Calculations on ZnCr3(SO4)6 (R3) with r2SCAN+U yield a volume per atom of 12.5 Å³/atom.
Calculations on NaInS2 (I-42d) with r2SCAN+rVV10 yield a volume per atom of 25.7 Å³/atom. When NaInS2 (R-3m) is measured, the volume is 20.76 Å³/atom (diffraction).
Calculations on Ga2PbTe (I-42d) with HSE06+D3 yield a volume per atom of 30.0 Å³/atom.
Calculations on titanium phosphide (P63/mmc) with r2SCAN yield a volume per atom of 15.5 Å³/atom.
Calculations on Ca8Ni (Fm-3m) with r2SCAN yield a volume per atom of 38.7 Å³/atom.
Calculations on HfZn3 (P63/mmc) with r2SCAN+rVV10 yield a volume per atom of 15.4 Å³/atom.
With r2SCAN+rVV10, we obtain for K2TlGdI6 (P21/c) a volume per atom of 42.4 Å³/atom.
Calculations on Ra2Cu3O5 (Cmmm) with r2SCAN+U yield a volume per atom of 15.9 Å³/atom.
With r2SCAN+U, we obtain for Ni3O(OH)4 (Pnma) a volume per atom of 9.2 Å³/atom.
With r2SCAN+rVV10, we obtain for α-PdBi2 a volume per atom of 25.1 Å³/atom. Experiment gives PdBi2 (C2/m) a volume of 24.95 Å³/atom (diffraction).
With r2SCAN, we obtain for Tb2SeS2 (Pnma) a volume per atom of 22.6 Å³/atom.
Calculations on Ca3Ni4As4 (Immm) with r2SCAN yield a volume per atom of 17.7 Å³/atom.
Calculations on Hf3Ni4Ge4 (Immm) with r2SCAN yield a volume per atom of 14.7 Å³/atom.
With r2SCAN, we obtain for Chevrel phase LiMo6Se8 a volume per atom of 20.9 Å³/atom.
With r2SCAN+U, we obtain for SrCoRuO5 (P21/c) a volume per atom of 12.5 Å³/atom.
With r2SCAN, we obtain for La3PbC (Pm-3m) a volume per atom of 28.8 Å³/atom.
With r2SCAN+rVV10, we obtain for rock-salt CaS (Fm-3m) a volume per atom of 22.8 Å³/atom. In the lab, CaS (Fm-3m) shows a volume of 23.03 Å³/atom (diffraction).
Calculations on CdI2-type titanium ditelluride with vdW-DF3-opt2 yield a volume per atom of 26.3 Å³/atom. Measurements on it find a volume of 26.76 Å³/atom (diffraction).
With r2SCAN, we obtain for ThBN (Cmcm) a volume per atom of 13.5 Å³/atom.
Calculations on potassium barium phosphate (Pnma) with r2SCAN yield a volume per atom of 15.6 Å³/atom. In the lab, it shows a volume of 15.55 Å³/atom (diffraction).
With r2SCAN, we obtain for Ti3VC4 (Cmmm) a volume per atom of 9.8 Å³/atom.
With PBEsol, we obtain for Co21Ge2B6 (Fm-3m) a volume per atom of 9.4 Å³/atom.
Calculations on AgAlTeS (Cc) with HSE06 yield a volume per atom of 25.8 Å³/atom.
With r2SCAN, we obtain for SrLa3Te4 (Cmmm) a volume per atom of 34.9 Å³/atom.
Calculations on Cu2CdSiS4 (I-42m) with r2SCAN yield a volume per atom of 19.1 Å³/atom. As measured, Cu2CdSiS4 (Pmn21) has a volume of 19.24 Å³/atom (diffraction).
With r2SCAN+rVV10, we obtain for CoSeO4·H2O (C2/c) a volume per atom of 10.4 Å³/atom.
With vdW-DF3-opt2, we obtain for Ba2Mg (I4/mmm) a volume per atom of 46.9 Å³/atom.
Calculations on Mg2GeSiAs4 (I-4) with r2SCAN yield a volume per atom of 24.0 Å³/atom.
Calculations on Zr2CuGe4 (Cmcm) with r2SCAN+rVV10 yield a volume per atom of 17.1 Å³/atom.
With r2SCAN, we obtain for Er2Mg2Rh (I4/mmm) a volume per atom of 23.1 Å³/atom.
With r2SCAN+rVV10, we obtain for CaAg2SiSe4 (I222) a volume per atom of 23.8 Å³/atom.
Calculations on MgAgBi (F-43m) with r2SCAN+rVV10 yield a volume per atom of 24.4 Å³/atom.